PBEsol predicts that Ga2AuLa (R-3m, no. 166) (remark: without LO-TO splitting) has a highest zone-center phonon of 182 cm⁻¹. r²SCAN+D4 predicts that AlAgS2 (Pna2_1, no. 33) (at 6 GPa) has a volume of 20 Å³ per atom. When AlAgS2 (P3m1) at ambient pressure is measured, the volume is 18.14 Å³/atom (diffraction). LDA predicts that InHf4B2P (P-6m2, no. 187) has a volume of 17 Å³ per atom. r2SCAN gives CdO (Fm-3m, no. 225) (-0.8% uniaxial strain along [001]) (remark: without LO-TO splitting) a highest zone-center phonon of 286 cm⁻¹. When unstrained CdO (rocksalt, Fm-3m) is measured, the highest zone-centre phonon is 262 cm⁻¹ (infrared measurements). DSH predicts that LaCsTe2 (R3m, no. 160) (-1.2% uniaxial strain along [11-20]) has a calculated smallest direct gap of 3.266 eV. HSE06 gives InSn2N (R3m, no. 160) a calculated band gap of 0.0 eV. HSE06 predicts that HfZrC (P3m1) has a lowest optical phonon at the zone centre (negative if imaginary) of 156.7 cm⁻¹. r2SCAN predicts that Y2Al (I4/mcm) has a resistivity times mean free path, ρλ (along c) of 11.81 10⁻¹⁶ Ω m². BLYP gives TaVCB (P-6m2, no. 187) a density of states within about 0.2 eV of the Fermi level of 0.368 states/eV per atom and a mean Fermi velocity of 4.015 10⁵ m/s. HSE06 predicts that SrPbBa2O4 (Cmmm, no. 65) (remark: doubtful: the cell and its end members may not have kept one structure) has an energy of mixing from Ba3SrO4 and Pb3SrO4 in the Cmmm structure of -1.355 meV/atom. HSE06 predicts that SnCuRhHf (F-43m, no. 216) (remark: without LO-TO splitting) has a highest zone-center phonon of 168 cm⁻¹. PBEsol predicts that SnInCu2Au2 (I4mm, no. 107) has a bulk modulus of 114 GPa. r2SCAN predicts that rock-salt HfC (Fm-3m) (+0.5% uniaxial strain along [110]) has a volume of 13 Å³ per atom. r²SCAN+rVV10 gives Mn4Mg4Si3Ge (I4mm, no. 107) (+0.5% uniaxial strain along [110]) (remark: not the ground state) a magnetic moment of 0.8 μB per atom. HSE06 predicts that In2RhLi (Fm-3m, no. 225) (remark: without LO-TO splitting) has a highest zone-center phonon of 345 cm⁻¹. r2SCAN gives Al3Zr6CN2 (C2/m, no. 12) a volume of 17 Å³ per atom.